When trigonal ordered Cd0.5Zn0.5Se (space group P3m1, No. 156) (biaxial ε∥ = +0.5%, (0001) plane) is calculated with DFT (PBEsol), the lowest optical phonon at the zone centre (negative if imaginary) is 39.55 cm⁻¹. Measurements on Co (Fm-3m) find a volume of 11.13 Å³/atom (291 K, diffraction). We ran SCAN on Co (space group Fm-3m) and found that its volume is 11 Å³ per atom. We ran DFT (PBE) on hexagonal Ni3HgIn (space group P63/mmc, No. 194) and found that its lattice constant a is 5.285 Å and its lattice constant c is 12.76 Å. We ran PET-OMat-S (machine-learned potential) on trigonal LaMg2Ge2 (space group P-3m1, No. 164) and found that its lowest optical phonon at the zone centre (negative if imaginary) is 105.2 cm⁻¹. Experiment gives unstrained VOF3 (P21/c) a volume of 13.02 Å³/atom (183 K, diffraction). We ran PET-OMat-S+D3(BJ) (machine-learned potential) on monoclinic VOF3 (space group P21/c, No. 14) (biaxial ε∥ = +1.5%, (010) plane) and found that its volume is 14 Å³ per atom. When CoPtAl2 (space group Imm2) is calculated with DFT (PBEsol) (remark: doubtful: it includes the strain energy of another functional's geometry), the formation energy is -0.7 eV per atom. When rhombohedral BiSbS3 (space group R3m, No. 160) is calculated with PBE+D3(BJ) (remark: without LO-TO splitting), the highest zone-center phonon is 274 cm⁻¹. When trigonal ordered GaTe0.25Se0.5S0.25 (space group P3m1, No. 156) (ordered P3m1 structure with 12% unlike-atom pairs) is calculated with DFT-LDA (remark: doubtful: it includes the strain energy of another functional's geometry), the energy relative to the P3m1 order with 25% unlike pairs is -0.045 meV/atom.